First-principles data

DFT-PBEsol gives orthorhombic Ca2Pb4Te3Se3 (No. 59) (2 + 2 superlattice) a heat of formation of -0.9 eV per atom.

HSE12s predicts that monoclinic YLuTa2S8 (No. 10) (1 + 1 superlattice) has a calculated E_gap of 0.9 eV.

PBEsol+DMFT predicts that orthorhombic NbNi (No. 51) has a highest long-lived on-site d-electron moment in the paramagnetic (PM) phase of 0.154 Bohr magnetons, a largest equal-time local magnetic moment of any d shell of 1.758 Bohr magnetons and an effective mass enhancement of 1.280.

MACE-MPA-0 (machine-learned potential) predicts that trigonal Ca6Sn2O (No. 164) has a bulk modulus K of 39 GPa.

MS-B86bl predicts that monoclinic Ag4SiGeS2Te4 (No. 8) (1 + 1 superlattice) (remark: doubtful: the gap is so narrow that the bands may be inverted) has an effective mass of electrons of 0.12 m₀.

r²SCAN+rVV10 gives trigonal BaSrAt4 (No. 164) (2 + 2 superlattice) (remark: doubtful: it includes the strain energy of another functional's geometry) a heat of formation of -2.0 eV per atom.

DFT (r2SCAN) gives tetragonal LiPdCu6 (No. 123) (1 + 1 superlattice) a D_calc of 8.581 g cm⁻³, an average nearest-neighbor distance of 2.539 Å, a lattice parameter a of 3.653 Å, a c-axis length of 7.173 Å, a mean separation ⟨d⟩ between palladium and its 12 closest neighbors of 2.591 Å and a mean separation ⟨d⟩ between lithium and its 12 closest neighbors of 2.544 Å.

DFT (r2SCAN) predicts that tetragonal CeSnO4 (No. 123) (1 + 1 superlattice) has an effective mass of electrons of 0.31 m₀.

DFT-PBEsol gives monoclinic AgLaPdPtAl2 (No. 10) (1 + 1 superlattice) a heat of formation of -0.8 eV per atom.

DFT (r2SCAN) gives monoclinic InGa3PNAs2 (No. 6) (2 + 2 superlattice) a mean separation ⟨d⟩ between phosphorus and its 4 closest neighbors of 2.379 Å and a mean separation ⟨d⟩ between nitrogen and its 4 closest neighbors of 2.101 Å.

optB86b-vdW predicts that orthorhombic HfZr2AlN (No. 63) has a calculated E_gap of 0.0 eV.

DFT (r2SCAN) gives monoclinic TaVCo2Ni2Si6 (No. 6) (2 + 2 superlattice) a heat of formation of -0.4 eV per atom.

DFT (r2SCAN) predicts that monoclinic ZrTa2NiSi4 (No. 6) has a mean separation ⟨d⟩ between tantalum and its 8 closest neighbors of 2.704 Å.

DFT (LDA) predicts that Ti3V3MoFe (R3) (1 + 1 superlattice) has a density of states within about 0.4 eV of the Fermi energy of 1.242 states/eV per atom.

DFT (r2SCAN) gives Ti4MoCo3 (P4/mmm) a density of states within about 0.4 eV of the Fermi energy of 0.928 states/eV per atom.

vdW-DF-cx gives hexagonal Ga2SeS (No. 186) (remark: doubtful: it includes the strain energy of another functional's geometry) a heat of formation of -0.7 eV per atom.

DFT (r2SCAN) gives trigonal Co2PtNi3 (No. 156) a density of states within about 0.4 eV of the Fermi energy of 1.065 states/eV per atom, a spin polarization near the Fermi level of -73.70 % and a max. atomic spin moment m_s of 2.083 Bohr magnetons.

DFT (r2SCAN) predicts that orthorhombic Zr4MnFeZn2 (No. 51) (2 + 2 superlattice) has a mean separation ⟨d⟩ between manganese and its 8 closest neighbors of 2.755 Å.

In experiments on MgO (Fm-3m), a = 4.211 Å (periclase, powder, from nitrate calcined at 700 C, 90 nm crystallites) and the density is 3.6 g/cm³ (periclase, specific gravity). DFT-PBEsol gives MgO a lattice parameter a of 4.215 Å, a D_calc of 3.576 g cm⁻³, an average nearest-neighbor distance of 2.107 Å and a mean separation ⟨d⟩ between magnesium and its 6 closest neighbors of 2.107 Å.

DFT-PBEsol gives rhombohedral Cu3Ni3Li2 (No. 166) (2 + 2 superlattice) a volume of 11 Å³ per atom.

As measured, Lu2O3 (I213) has a volume of 14.02 Å³/atom (diffraction). DFT-PBEsol predicts that A-type Lu2O3 has a volume of 13 Å³ per atom.

As measured, AlP (F-43m) has a bulk modulus of 95 GPa. PET-MAD-S 1.6 (machine-learned potential) predicts that NiAs-type AlP (No. 194) has a bulk modulus K of 100 GPa.

DFT (r2SCAN) predicts that hexagonal CsZnP (No. 194) has a heat of formation of -0.5 eV per atom.

DFT (LDA) gives cubic NbAlCo4 (No. 216) (1 + 1 superlattice) a density of states within about 0.4 eV of the Fermi energy of 1.237 states/eV per atom.